Formula & Symmetry & Case & Functional & Remark & Result & expt. \\
\hline
Ca$_{2}$Rh & I4/mmm & - & DFT (LDA) & - & average DOS within approximately ±0.2 eV of the Fermi level 0.564 states/eV per atom; average band velocity magnitude at E$_{F}$ 5.343 10⁵ m/s & - \\
PtAu5 & C2/m & at 12 GPa & DFT-r2SCAN & - & a 9.398 Å; lattice constant b 2.859 Å; cell parameter along the c axis 7.942 Å; density ρ 20.27 g/cm3; mean distance to the closest neighbouring atom 2.808 Å; shortest Pt nearest-neighbour distance 2.799 Å & - \\
CaNi$_{4}$O$_{8}$ & R$\bar{3}$m & - & PBEsol+SOC & - & average DOS within approximately ±0.4 eV of the Fermi level 0.574 states/eV per atom; maximum atom-resolved spin moment 1.303 μB; max. abs. orbital moment on a single atom 0.099 μB & - \\
InAl$_{3}$P$_{3}$As & P3m1 & - & GFN1-xTB (tight binding) & without LO-TO splitting & highest-frequency Γ mode without LO–TO splitting 418 cm-1 & - \\
Hg$_{3}$In$_{3}$As$_{2}$PSe$_{3}$ & Cm & - & DFT-r2SCAN & - & highest zone-center phonon frequency of the computed cell 314.0 cm-1; ΔE$_{mix}$ vs. R3m HgInAsSe and R3m HgInPSe 0.264 meV per atom & - \\
CaPtWO6 & P312 & - & DFT-r2SCAN & doubtful & electron effective mass m* 3.52 m_e & - \\
Sr$_{2}$Bi$_{2}$O$_{7}$ & Imma & - & r2SCAN+D4 & - & lowest zone-center optical phonon frequency (negative if imaginary) 57.81 cm-1 & - \\
CdPtSn2O6 & Cmmm & -1.5% uniaxial strain along [001] & DFT-PBEsol & - & average DOS within approximately ±0.2 eV of the Fermi level 0.074 states/eV per atom; energy difference ΔE with respect to the unstrained lattice 1.950 meV per atom; tension-positive uniaxial stress -3.282 GPa & - \\
α-AuO$_{2}$F$_{6}$ & - & pressure: 4 GPa & vdW-DF-C09 & - & total magnetic moment per atom 0.11 Bohr magnetons per atom & - \\
GaAl$_{2}$N$_{3}$ & P3m1 & uniaxial ε_[0001] = -3%, ε$_{⊥}$ = 0 & HSE06+BSE & - & BSE refractive index at 589 nm 2.273 & GaAl2N3 (alloy, P63mc): refractive index = 2.174 (film, in the basal plane, prism coupling at 632.8 nm) \\
MgTiRu$_{2}$ & P4/mmm & in the unit cell of MgVRu$_{2}$ & WC & - & average DOS within approximately ±0.2 eV of the Fermi level 0.946 states/eV per atom; average band velocity magnitude at E$_{F}$ 3.882 10⁵ m/s & - \\
Ba$_{3}$Mg$_{3}$AsN$_{2}$H$_{3}$ & R3 & - & MACE-MPA-0 (machine-learned potential) & - & volume per atom 19.3 Å3/atom & - \\
Ag$_{2}$InGaSSe$_{3}$ & P1 & - & DFT-HSE06 & - & calculated band gap E$_{g}$ 1.34 eV & - \\
FePb2 & Fmmm & - & SevenNet-l3i5 (machine-learned potential) & - & heat of formation 0.33 eV per atom & - \\
HfTi$_{2}$In & Pmmm & - & DFT-HSE06 & - & bulk modulus 107 GPa & - \\
RuTeSe & Pmn21 & - & PET-OMat-S (machine-learned potential) & - & bulk modulus 117 GPa & - \\